Computed values

Rh2CsAs2(101) surface (I4/mmm, no. 139), thickness t = 11.5 Å; DFT-LDA; workfunction 4.12 eV
SnNbTi2(001) surface (Cmcm, no. 63), thickness t = 4.7 Å; MS-B86bl (remark: doubtful: the cells may differ in a second way, such as a distortion that only some of them made, so their differences needn't come from the stated change); workfunction 4.23 eV
Ir2S3 (Pbcn), (010) surface, 6.0 Å film; mBEEF (remark: doubtful); workfunction 5.57 eV
Ir4Ru(100) surface (I4/m, no. 87), thickness t = 9.0 Å; r2SCAN meta-GGA; workfunction 5.14 eV
β-MoTe2, nanosheet, N = 2 layers; r2SCAN+D3(BJ); workfunction 4.67 eV [experimental value: MoTe2 (1T' (monoclinic), P21/m): work function 4.5 eV (film, UPS)]
SnTaSe2(11-20) surface (P-6m2, no. 187), thickness t = 10.2 Å; r2SCAN+SOC; workfunction 4.24 eV
HfScP2(110) surface (I4_1/amd, no. 141), thickness t = 7.4 Å; r2SCAN+SOC; workfunction 3.97 eV
Nb2CSe2 (P-3m1), sheet, 2 layers; r2SCAN meta-GGA; workfunction 5.22 eV
SnPb5S6(010) surface (C2/m, no. 12), thickness t = 6.2 Å; r2SCAN meta-GGA (remark: doubtful); workfunction 3.73 eV
Co2VSi3(11-20) surface (R3m, no. 160), thickness t = 7.5 Å; DFT (PBEsol); workfunction 4.77 eV
In5NiY3, (10-10) slab, thickness ≈ 13 Å, indices referred to the ordered cell, Ga substituted for the outermost In; r2SCAN meta-GGA; workfunction 3.60 eV
AuZr8(100) surface (I4/mmm, no. 139), thickness t = 14.3 Å; r2SCAN meta-GGA; workfunction 3.41 eV